Within PBE+D3(BJ), NbSeTe in P-6m2 (P-6m2 order with 35% unlike pairs) is found to have a volume of 23.1 Å3/atom. Within PBEsol+U, TiO2 in P42/nmc is found to have a volume of 9.7 Å3/atom. Measurements on TiO2 (P42/mnm) find a volume of 10.39 Å³/atom (300 K, diffraction). Within PBEsol, antiperovskite BiCa3N in No. 221 is found to have a volume of 22.8 Å3/atom. In experiments on BiCa3N (Pm-3m), the volume is 23.36 Å³/atom (diffraction). AlGa2O6Sc in No. 146 (R3 order with 50% unlike pairs) was studied in SevenNet-l3i5 (machine-learned potential), where its volume equals 10.1 Å3/atom. Within MACE-MPA-0 (machine-learned potential), MnNiO6Y2 in No. 187 is found to have a volume of 12.9 Å3/atom. hexagonal CdSe was studied in PBE, where its volume equals 30.1 Å3/atom. As measured, it has a volume of 28.05 Å³/atom (diffraction). BiClCuP in No. 156 was studied in PBE+D3(BJ), where its volume equals 25.2 Å3/atom. Within PBEsol, MoO6Sr2Ti in No. 123 is found to have a volume of 12.0 Å3/atom. Within rev-vdW-DF2, GaTe in No. 194 (remark: doubtful) is found to have a volume of 30.8 Å3/atom. Experiment gives GaTe (C2/m) a volume of 29.94 Å³/atom (diffraction). Cl2H4MgO2 in No. 12 was studied in PBE, where its volume equals 13.6 Å3/atom. In experiments on it, the volume is 12.65 Å³/atom (298 K, diffraction). BaN8Si6 in No. 44 was studied in PBEsol, where its volume equals 12.0 Å3/atom. vacancy-ordered double perovskite Cl6Cs2Te (+1% biaxial strain in the (001) plane) was studied in CHGNet 0.3.0 (machine-learned potential), where its volume equals 35.9 Å3/atom. In the lab, unstrained Cl6Cs2Te (Fm-3m) shows a volume of 31.69 Å³/atom (diffraction).